Calculated properties

RhCu4Al5 in C2/m; MACE-MPA-0 (machine-learned potential); compression modulus: 126 GPa
chalcopyrite CdGeAs2; PBEsol; compression modulus: 61 GPa [observed: bulk modulus 69.9 GPa (from the measured elastic constants of Hailing et al. 1982)]